Task: estimate the r2SCAN result for the (110) surface of PtAgCu2 (Pmm2) (4.4 Å film).
Answer: surface energy per unit area 1.35 J/m^2

As measured, bulk CrTaO4 (alloy, P42/mnm) has a band gap of 2.82 eV (UV-vis diffuse reflectance).
Q: What does PBE give for the (110) surface of CrTaO4 (I41md) (4.7 Å film)?
A: The computed Eg is 1.04 eV.

Task: estimate the r2SCAN+D3(BJ)-ATM result for a (11-20) slab of indium gallium aluminum arsenide (In2Ga2AlAs5) (R3m, No. 160) (8.2-Å-thick slab) (remark: doubtful: it includes the strain energy of another functional's geometry).
Answer: surface energy per unit area 0.72 J/m^2

Q: What does PBE give for InBP2 (R3m, No. 160)?
A: The E_f is 0.15 eV/atom.

Q: What does LAK give for As15Te (C2/m) (close pair) (remark: doubtful: it includes the strain energy of another functional's geometry)?
A: The E_int of the pair (< 0 for attraction) is -0.301 eV.

Task: estimate the r2SCAN+D4 result for PrZn3Si2 (P6/mmm).
Answer: electronic density of states near the Fermi level (within about 0.4 eV) 0.731 states/eV per atom, spin polarization around the Fermi energy 42.15 % and maximum local spin moment 2.104 μ_B

Measurements on SnO2 (P42/mnm) find an electron affinity of 4.3 eV.
Q: What does r2SCAN give for a (100) slab of rutile SnO2 (P42/mnm, No. 136) (4.8-Å-thick slab)?
A: The electron affinity χ is 6.17 eV.

Task: estimate the MACE-MPA-0 (machine-learned potential) result for Si5Ge3 (P-43m, No. 215).
Answer: atomic volume 21.4 A^3/atom

As measured, FeAl2 (I4/mmm) has a = 3.031, c = 8.496 Å (powder XRD).
Task: estimate the PBEsol result for MoSi2-type FeAl2.
Answer: a-axis lattice constant 2.984 angstrom, c-axis lattice parameter 8.465 angstrom, calculated density 4.837 g/cm³, mean NN distance 2.477 angstrom and minimum interatomic distance 2.477 angstrom

Q: What does PBE+D3(BJ) give for AlInB4N6 (Cm, No. 8)?
A: The electronic density of states near the Fermi level (within about 0.4 eV) is 0.128 states/eV per atom.

As measured, BN (hexagonal (h-BN), P63/mmc) has a smallest direct gap of 6.45 eV (film, doped, 300 K, photocurrent excitation spectroscopy).
Task: estimate the r2SCAN result for a (110) slab of c-BN (16.6-Å-thick slab).
Answer: computed Eg^dir 3.648 eV

When PbS (Fm-3m) is measured, the formation enthalpy is -99 kJ/mol (298 K).
Task: estimate the rVV10 result for galena (PbS) (Fm-3m).
Answer: E_f -0.70 eV/atom

Task: estimate the PET-OMat-S (machine-learned potential) result for a neutral Va_Al center in aluminum nitride (AlN) (in the aluminum-rich limit, using a cell of 36 atoms).
Answer: formation energy E_f 9.47 eV

Task: estimate the LDA result for a (10-10) slab of NbCo3 intermetallic (P63/mmc, No. 194) (9.0-Å-thick slab).
Answer: electronic density of states near the Fermi level (within about 0.2 eV) 1.552 states/eV per atom

Task: estimate the PET-OMat-S (machine-learned potential) result for a neutral Va_C center (site 2 of 2) in C (C2/m, No. 12) (36-atom host supercell, chemical potentials taken from the elemental phases) (remark: doubtful: it includes the strain energy of another functional's geometry).
Answer: formation energy E_f 7.41 eV

Q: What does MACE-MPA-0+D3(BJ) (machine-learned potential) give for tin magnesium oxide (SnMgO2) (P4/nmm, No. 129)?
A: The E_f is -1.91 eV/atom.

Experimentally, PbSe (Fm-3m) has an electron affinity of 4.2 eV.
Task: estimate the rev-vdW-DF2 result for an ultrathin sheet of lead selenide (PbSe) (Cmcm, No. 63) (4 ML).
Answer: electron affinity χ 3.74 eV

Q: What does WC give for a Ta_W center (site 3 of 3) in W5Ge2Si8 (C2/m, No. 12) (doped with 20% tantalum)?
A: The electronic density of states near the Fermi level (within about 0.4 eV) is 0.227 states/eV per atom.

Q: What does PBE give for a neutral Va_O center (site 3 of 7) in lanthanum titanium oxide (La2Ti2O7) (Cmc21, No. 36) (44-atom host supercell, chemical potentials taken from the elemental phases) (remark: doubtful: it includes the strain energy of another functional's geometry)?
A: The formation energy E_f is 5.53 eV.

Q: What does PBEsol give for a slab cut parallel to the (001) plane of PtAl intermetallic (approximately 7 Å thick)?
A: The work function φ is 4.61 eV.

Task: estimate the B3LYP result for Mg2SSe (P-4m2, No. 115).
Answer: computed widest DOS gap near the Fermi level EF 4.328 eV and computed E_gap (HOMO-LUMO) 4.328 eV

Task: estimate the PBEsol result for NaLaHf2O6 (Imm2).
Answer: calculated density 7.769 g/cm³, mean NN distance 2.128 angstrom, a-axis lattice constant 5.750 angstrom, cell parameter along the b axis 8.016 angstrom, c-axis lattice parameter 5.703 angstrom and average distance between Hf and its 6 nearest neighbours 2.075 angstrom

Task: estimate the vdW-DF-cx result for NbMoSe4 (Cm).
Answer: atomic volume 21.0 A^3/atom

Q: What does LDA give for a P_S center (site 3 of 4) in GeSb2S4 (R3m, No. 160) (1 of 16 replaced)?
A: The ΔE_sub is 0.91 eV.